Nb3TeI7 (space group P3m1) was studied in HSE06, where its calculated band gap equals 1.2 eV.
CdMg2SeS2 (space group Cmc2_1) was studied in HSE06, where its calculated band gap equals 3.4 eV.
GaSb3O6 (space group Cmc2_1) was studied in r2SCANh, where its calculated band gap equals 4.1 eV.
In the lab, Ga2ZnGeN4 (alloy, P63mc) shows a band gap of 3.02 eV. Ga2ZnGeN4 (space group I-42m) was studied in HSE06, where its calculated band gap equals 3.0 eV.
Within r2SCAN, ZnZr2C (space group Cmcm) is found to have a calculated band gap of 0.0 eV.
orthorhombic perovskite GaPrO3 was studied in DD-RSH-CAM (remark: 4f levels left out), where its calculated band gap equals 6.7 eV.
Zr2BSb (space group P63/mmc) was studied in r2SCAN, where its calculated band gap equals 0.0 eV.
HgCuAgSiS4 (space group I-4) was studied in r2SCAN+rVV10, where its calculated band gap equals 1.1 eV.
Within HSEsol, In2TeSe (space group P-6m2) is found to have a calculated band gap of 0.7 eV.
When Nb2Bi2PbO9 (Aurivillius, Cmc21) is measured, the band gap is 2.88 eV (undoped, single-phase). Nb2Bi2PbO9 (space group I4/mmm) was studied in HSE06, where its calculated band gap equals 2.4 eV.
Experimentally, CdAg2SiS4 (Pmn21) has a band gap of 2.56 eV (powder, diffuse reflectance). CdAg2SiS4 (space group I-42m) was studied in r2SCAN, where its calculated band gap equals 1.4 eV.
Within HSE06, SnTe5 (space group C2) is found to have a calculated band gap of 0.0 eV.
Within r2SCAN, Cu2La4O (space group I4/mmm) is found to have a calculated band gap of 0.0 eV.
Experimentally, Mn2B (phase not stated) has a band gap of 0 eV (a metal, no gap). Within r2SCAN, tetragonal Mn2B (space group I4/mcm) is found to have a calculated band gap of 0.0 eV.
Within QSGW, GaCdAgTe3 (space group Cm) is found to have a calculated band gap of 1.2 eV.
1T-SiTe2 (space group P-3m1) was studied in vdW-DF3-opt2, where its calculated band gap equals 0.0 eV.